## cubic BaSnO3 in Pm-3m
r2SCAN0 results
calculated largest Eg near the Fermi energy: 3.871 eV
calculated energy gap between occupied and unoccupied states: 3.871 eV
lab value: band gap 3.15 eV (powder, diffuse reflectance)

## GaAuMg2Sr in I4mm
PET-OMAD-S (machine-learned potential) results
heat of formation: -0.47 eV per atom

## inverse Heusler CoMn2Si
PBEsol results
density of states within about 0.4 eV of the Fermi energy: 0.719 states/eV per atom
spin polarisation of the electronic states near the Fermi level: 69.71 %
largest local spin magnetic moment μ_spin: 2.495 μB

## GaAu2CaGe in P4/nmm
HISS results
density of states within about 0.4 eV of the Fermi energy: 0.338 states/eV per atom

## Cu2Ag3Co in C2/m, (100) face, thickness t = 12.3 Å
vdW-DF-C09 results
remark: doubtful: it includes the strain energy of another functional's geometry
surface energy σ: 1.71 J m⁻²

## SnMg2SiN4 in P2221, neutral missing Si atom, vs. pure elements, 32 atoms/cell
r2SCAN results
E_f: 11.12 eV

## TiRhAs in F-43m, (110) surface, 10.3 Å film
MS2 results
remark: doubtful: it includes the strain energy of another functional's geometry
surface energy σ: 1.93 J m⁻²

## TaW2S4Se2 in Cm
r2SCAN-L results
remark: doubtful: it includes the strain energy of another functional's geometry
heat of formation: -0.88 eV per atom

## Ag3PSe4 in P-43n, Mo on the P site, substituted fraction x = 1/4
LAK results
calculated largest Eg near the Fermi energy: 0.233 eV
calculated energy gap between occupied and unoccupied states: 0.000 eV

## Ge4TeSe3 in R-3m
HSE06 results
remark: doubtful: it includes the strain energy of another functional's geometry
heat of formation: -0.16 eV per atom

## Cd3Zn3Te2S2Se2 in Cm
PBEsol+D3(BJ) results
remark: doubtful: it includes the strain energy of another functional's geometry
heat of formation: -0.47 eV per atom

## GaZn3Sr in I4mm, neutral missing Zn atom (5-fold site), 25-atom host supercell
HISS results
density of states within about 0.4 eV of the Fermi energy: 0.363 states/eV per atom